Bi2S3 (space group P31c), +1.6% biaxial strain in the (0001) plane, other dimensions held; r²SCAN; average electron effective mass 0.27 m_e; vs measured: Bi2S3 (Pnma): electron mass = 0.76 m_e (polycrystal, 3.4e+19 carriers per cm³, 295 K)
TaNb2S3Se3 (space group P3m1, No. 156); rev-vdW-DF2; heat of formation -1.00 eV atom⁻¹
WGeO4 (space group Pnna, No. 52), (001) plane strained biaxially by +2%, remaining dimensions unchanged; r²SCAN; average electron effective mass 1.57 m_e
TiC (titanium carbide) (space group P63/mmc, No. 194), external pressure of 2 GPa; rMS-RPBEl; electronic density of states near the Fermi level (within about 0.2 eV) 0.248 states/eV per atom; average electron speed at the Fermi level 4.446 10⁵ m/s
A15 Mo3Ir; PBEsol; heat of formation -0.10 eV atom⁻¹
La2NiPdZn (space group Imm2, No. 44); HSE12s; electronic density of states near the Fermi level (within about 0.2 eV) 0.563 states/eV per atom
CoNi2CuSn4 (space group P3m1, No. 156), sheared by +1.12% between the [0001] and [11-20] axes; PBEsol; electronic density of states near the Fermi level (within about 0.2 eV) 0.585 states/eV per atom; E(ε) − E(0) 0.502 meV atom⁻¹; shear stress σs 0.848 GPa
WFeRu6 (space group P4/mmm, No. 123); PBEsol (remark: not the ground state); lattice parameter along the a axis 5.333 Å; c lattice constant 3.763 Å; volumetric mass density 13.13 g/cm³; mean NN distance 2.615 Å; min. Ru–1NN distance 2.577 Å; longest Ru–neighbour distance in the first coordination sphere 2.756 Å
CSe2 (space group Cmce), at 3 GPa; rVV10; V/N 23.2 Å³ per atom
ZnS (zinc sulfide) (space group Cmcm, No. 63); LDA (remark: doubtful: it includes the strain energy of another functional's geometry); heat of formation -0.51 eV atom⁻¹; vs measured: ZnS (phase not stated): formation enthalpy = -48.5 kcal/mol (298 K)
C5H5I3GaN (space group P21/c, No. 14); BEEF-vdW; calculated band gap 2.88 eV
Mn2Co3Al (space group Cmmm, No. 65), under uniaxial strain of +1% in the [001] direction, other dimensions fixed; PBEsol; electronic density of states near the Fermi level (within about 0.2 eV) 0.441 states/eV per atom; spin polarization ratio near the Fermi energy 88.01 %; largest atomic spin magnetic moment 2.659 Bohr magnetons; E(ε) − E(0) 1.003 meV atom⁻¹; uniaxial stress (tension positive) 3.023 GPa